First-principles data

According to rigid-ion Morse (force field), BaSrTi2O6 (I4mm) (+2.4% biaxial strain in the (001) plane) has a volume of 12.8 Å³ per atom.

According to rigid-ion Morse (force field), SrAl2ZrO6 (I-42m) (at 10 GPa) has a volume of 9.9 Å³ per atom.

At the GFN1-xTB (tight binding) level, In5GaNAs5 (P3m1, #156) shows a volume of 25.4 Å³ per atom.

According to PBE, SnOSe (P213, #198) has a volume of 18.4 Å³ per atom.

According to PBEsol, MnP-type NiSi has a volume of 11.9 Å³ per atom. In experiments on NiSi (Pnma), the volume is 12.10 Å³/atom (diffraction).

According to PBE+U, Na3LiNiO3 (Cc, #9) has a volume of 14.0 Å³ per atom.

According to LDA, Ge3C (P3m1, #156) has a volume of 16.9 Å³ per atom.

At the CHGNet 0.3.0 (machine-learned potential) level, ordered Cd0.8Hg0.2Se (I-4m2, #119) (+3% biaxial strain parallel to (100)) shows a volume of 30.4 Å³ per atom.

At the rigid-ion Morse (force field) level, CaZnO2 (R-3m) shows a volume of 11.3 Å³ per atom.

According to PBE, LaYV8B2 (P6/mmm) has a volume of 15.5 Å³ per atom.

According to PBE, KSn2I5 (I4/mcm, #140) has a volume of 40.7 Å³ per atom.

At the MACE-MPA-0 (machine-learned potential) level, Mg2SiGeN4 (Pc) (-0.75% biaxial strain in the (010) plane) shows a volume of 11.4 Å³ per atom.

According to SevenNet-0 (machine-learned potential), RuPtGeSi (Pmn21, #31) has a volume of 15.2 Å³ per atom.

According to AM05, ordered Ga0.5Al0.5Sb (R3m, #160) has a volume of 29.4 Å³ per atom.

According to PBEsol, CuSnF6 (R-3, #148) (uniaxially strained by +1% along [0001]) has a volume of 13.4 Å³ per atom. In the lab, unstrained CuSnF6 (R-3) shows a volume of 13.12 Å³/atom (diffraction).

According to PET-OMat-S (machine-learned potential), BaPb2P2 (P-3m1, #164) has a volume of 32.4 Å³ per atom.

At the Stillinger-Weber (force field) level, CdHgTe2 (P3m1) shows a volume of 33.8 Å³ per atom.

According to PBEsol, ordered Sr0.5Ca0.5SnO3 (Fm-3m, #225) has a volume of 13.1 Å³ per atom.

At the r2SCAN level, ordered AgBr0.75Cl0.25 (Pm-3m, #221) shows a volume of 23.5 Å³ per atom.

At the PBE level, Ca5Ge3H (I4/mcm, #140) shows a volume of 24.2 Å³ per atom.

According to PBEsol, Co5Cu (P-62m, #189) has a volume of 10.5 Å³ per atom.

According to PBE, ordered PdSi0.5Ge0.5 (P21, #4) (uniaxially strained by -1% along [010]) has a volume of 15.8 Å³ per atom.

According to PBEsol, Cu2SnO4 (Pbam, #55) has a volume of 11.0 Å³ per atom.

At the PBE level, layered LiCoO2 (R-3m, #166) (uniaxially strained by +0.5% along [0001]) shows a volume of 8.2 Å³ per atom. Measurements on unstrained LiCoO2 (R-3m) find a volume of 8.06 Å³/atom (diffraction).